DFT (r2SCAN) run on colquiriite-type LiSAF, (101̄0) surface finished: surface energy per unit area = 0.56 J m⁻²
DFT (r2SCAN) run on ZnBeO₂ (Pca2₁, orthorhombic) finished: volumetric mass density = 4.90 g/cm3, formation energy with respect to competing phases = 36 meV atom⁻¹, E_coh = 4.98 eV per atom
DFT (r2SCAN) run on TlAgO₂ (R3̄m, rhombohedral) finished: volumetric mass density = 8.78 g/cm3, formation energy with respect to competing phases = -8 meV atom⁻¹, E_coh = 3.21 eV per atom
r2SCAN+rVV10 run on BN (boron nitride) (P6₃/mmc, hexagonal) finished: mean atomic volume = 9.5 Å³/atom [measured: volume = 9.04 Å³/atom (diffraction)]
DFT (r2SCAN) run on KCu₈Mg₂InSi₄Te₄Se₁₂ (Pm, monoclinic), no spin finished: E_form = -0.48 eV per atom
RPBE run on Ce₃CdAlS₇ (P6₃, hexagonal), (101̄0) surface finished: C adsorption energy (RPBE) = 3.96 eV
r2SCAN+U run on Hg4Ti6Ta4O25 (P-1) finished: first-step weight loss due to O₂ release = 2.2 %
DFT (r2SCAN) run on RbCaReO5 (Cmcm) finished: elastic shear modulus = 11 GPa, tensile modulus = 28 GPa
DFT-PBEsol run on ErRh2Si3 (P6/mmm), (10-10) surface, another cut (remark: perhaps lowered by a distortion) finished: surface energy per unit area = 1.53 J m⁻²
r2SCAN+rVV10 run on Ti2Sn3TaSe3S3 (P63) finished: incompressibility = 61 GPa
r2SCAN+rVV10 run on In₇Ga₅S₁₈ (Cm, monoclinic), (1 0 0) surface finished: IE (semilocal DFT) = 6.92 eV, electron affinity χ from a semilocal functional = 4.78 eV
DFT (r2SCAN) run on Sr₄Co₃O₁₀ (P2₁/c, monoclinic) finished: mean atomic volume = 12.2 Å³/atom